{"formula": "Cd3PbSeTe3", "sg": "#156", "case": "cell parameters taken from Cd3HgSeTe3", "xc": "GW (G0W0 from HSE06)", "computed min. direct gap [eV]": 1.841}
{"formula": "SrPbO3", "sg": "#140", "case": "cell parameters taken from SrRuO3", "xc": "HSE06", "computed min. direct gap [eV]": 2.018, "expt.": "unstrained SrPbO3 (Pnma): band gap = 1.76 eV (optical)"}
{"formula": "ordered Ba0.25Sr0.25Ca0.5Se2", "sg": "#89", "xc": "HLE17", "computed min. direct gap [eV]": 1.965}
{"formula": "Na3SF", "sg": "#221", "xc": "r2SCAN", "computed min. direct gap [eV]": 3.494}
{"formula": "NaCuIn2Se4", "sg": "#121", "xc": "PBEsol", "remark": "doubtful: the gap is so narrow that the bands may be crossed or inverted", "computed min. direct gap [eV]": 0.050}
{"formula": "Mg2GaVO6", "sg": "#146", "xc": "evGW0@r2SCAN", "computed min. direct gap [eV]": 4.480}
{"formula": "ordered GaP0.4As0.4Sb0.2", "sg": "#5", "xc": "PBEsol", "computed min. direct gap [eV]": 0.790}
{"formula": "AgSeO3", "sg": "P21/m", "xc": "r2SCAN", "computed min. direct gap [eV]": 1.095}
{"formula": "Ba4Hf3O10", "sg": "#139", "case": "uniaxially strained by -1% along [001]", "xc": "HSE06", "computed min. direct gap [eV]": 5.263, "strain energy [meV atom⁻¹]": 1.210, "axial stress under uniaxial loading (tensile positive) [GPa]": -2.365}
{"formula": "LaF2I", "sg": "#166", "case": "+1.5% biaxial strain parallel to (0001)", "xc": "rev-vdW-DF2", "remark": "doubtful: two programs disagree under rev-vdW-DF2", "computed min. direct gap [eV]": 3.283}
{"formula": "Bi2GeO5", "sg": "#36", "xc": "mBJ", "computed min. direct gap [eV]": 3.828, "expt.": "Bi2GeO5 (orthorhombic, Cmc21): optical gap = 3.35 eV (powder, nanostructure, from absorption edge near 370 nm, nanosheet microflowers, UV-vis diffuse reflectance)"}
{"formula": "CsTlF2", "sg": "#38", "xc": "SCAN", "computed min. direct gap [eV]": 3.524}
{"formula": "ordered Na0.25Li0.75AuBr2", "sg": "#166", "xc": "PBEsol", "computed min. direct gap [eV]": 2.572}
{"formula": "TiS3", "sg": "#11", "case": "under +3.6% shear between [100] and [010]", "xc": "HSE06+D3", "computed min. direct gap [eV]": 0.967, "strain energy [meV atom⁻¹]": 2.804, "stress in shear [GPa]": 1.357, "expt.": "unstrained TiS3 (P21/m): band gap = 0.9 eV (77 K, photocurrent spectroscopy)"}
{"formula": "LiAgCrO4", "sg": "#82", "case": "cell parameters taken from LiAgMoO4", "xc": "r2SCAN", "computed min. direct gap [eV]": 2.097}
{"formula": "Ca3SiO", "sg": "Imma", "case": "+1% uniaxial strain along [010], other dimensions held", "xc": "HSE06", "computed min. direct gap [eV]": 0.589, "strain energy [meV atom⁻¹]": 0.740, "axial stress under uniaxial loading (tensile positive) [GPa]": 1.262, "expt.": "unstrained Ca3SiO (Imma): band gap = 0.87 eV (powder, diffuse reflectance)"}
{"formula": "HgSe", "sg": "P3221", "case": "+2.4% uniaxial strain along [1-100], other dimensions held", "xc": "r2SCAN", "computed min. direct gap [eV]": 1.387, "expt.": "unstrained HgSe (F-43m): band gap = 0.0 eV (zero-gap material)"}
{"formula": "Al2SiO5", "sg": "Pnnm", "case": "+1.8% shear strain between [100] and [001]", "xc": "HSE06", "computed min. direct gap [eV]": 6.828, "expt.": "unstrained Al2SiO5 (andalusite, Pnnm): band gap = 9.2 eV (300 K, normal-incidence specular reflectance)"}
{"formula": "In2O3", "sg": "#12", "case": "+1.5% biaxial strain parallel to (001)", "xc": "HSE06", "computed min. direct gap [eV]": 2.117, "expt.": "unstrained In2O3 (cubic bixbyite, Ia-3): band gap = 2.7 eV (single crystal, photoemission)"}
{"formula": "RaAg2SiS4", "sg": "#23", "case": "under +3.6% shear between [010] and [001]", "xc": "CAM-B3LYP", "computed min. direct gap [eV]": 5.501}
{"formula": "CsY2F7", "sg": "#65", "xc": "PBEsol", "computed min. direct gap [eV]": 6.889}
{"formula": "Rb2GeSb2", "sg": "Ibam", "xc": "DD-RSH-CAM", "computed min. direct gap [eV]": 1.369}
{"formula": "CdSnO2", "sg": "#25", "case": "8 GPa", "xc": "HSE06+D3", "computed min. direct gap [eV]": 1.401}
{"formula": "Zn2HgN6F6", "sg": "#12", "xc": "HSE06", "computed min. direct gap [eV]": 5.311}
{"formula": "ordered In0.2Ga0.2Al0.6Sb", "sg": "#160", "case": "-3% biaxial strain parallel to (0001)", "xc": "HSE06", "computed min. direct gap [eV]": 1.116}
{"formula": "C16H4Cl4N4", "sg": "#2", "case": "+1% biaxial strain parallel to (010)", "xc": "r2SCAN+D3(BJ)-ATM", "computed min. direct gap [eV]": 1.729}
{"formula": "C10H7Sb3", "sg": "#2", "xc": "HSE06+D3(BJ)", "computed min. direct gap [eV]": 1.071}
{"formula": "PbBiPO6", "sg": "#149", "xc": "HSE06", "computed min. direct gap [eV]": 2.586, "orientationally averaged effective hole mass (harmonic average) [m_e]": 0.667}
{"formula": "CuCdAlTe3", "sg": "Cm", "xc": "r2SCAN50", "computed min. direct gap [eV]": 3.892}
{"formula": "La3Al15Ge5O37", "sg": "#9", "xc": "r2SCAN+D3(BJ)", "remark": "doubtful: the cell isn't fully relaxed", "computed min. direct gap [eV]": 2.814}
{"formula": "ordered Cs2Rb0.5K0.5Bi", "sg": "#189", "xc": "HSE06", "computed min. direct gap [eV]": 0.505}
{"formula": "Al6NP4As", "sg": "#156", "case": "4 GPa", "xc": "HSE06", "computed min. direct gap [eV]": 1.079, "optical transition energy (median) [eV]": 6.114}